According to HSE06, KVCl2F [P4/mmm] has a computed E_gap of 3.8 eV.

According to HSE06, Na2MnGeSe4 [I-4] has a computed E_gap of 2.3 eV.

At the HSE06 level, YAcWO6 [P312] shows a computed E_gap of 4.7 eV.

At the r²SCAN level, HfTaFe [I4mm] shows a computed E_gap of 0.0 eV.

At the HSE06 level, C12H14N2O4SZn [P-1] shows a computed E_gap of 3.3 eV.

According to HSE06, BiTiNbO6 [P-31c] has a computed E_gap of 2.8 eV.

At the r²SCAN level, TiCu9In2 [R-3m] shows a computed E_gap of 0.0 eV.

Measurements on TaON (C2/m) find a band gap of 2.03 eV (powder, optical). At the HSE06 level, TaON [C2/m] shows a computed E_gap of 3.4 eV.

According to HSE06, Ba2ZnSbS5 [Cmc21] has a computed E_gap of 0.0 eV.

According to r²SCAN, Li6NBr3 [Fm-3m] has a computed E_gap of 2.8 eV.

According to HSE06, RbMgAlCl6 [P-31c] has a computed E_gap of 6.5 eV.

According to r²SCAN, Y4MgCu3 [Pmmm] has a computed E_gap of 0.0 eV.

At the HSE06 level, SrCuVTe3 [P21/m] shows a computed E_gap of 0.5 eV.

At the HSE06 level, Zn2TiF8 [C2/m] shows a computed E_gap of 5.8 eV.

At the HSE06 level, Ca2MnTa2O8 [C2/c] shows a computed E_gap of 4.4 eV.

According to r2SCAN+rVV10, CsKAgSb [P21/m] has a computed E_gap of 1.2 eV.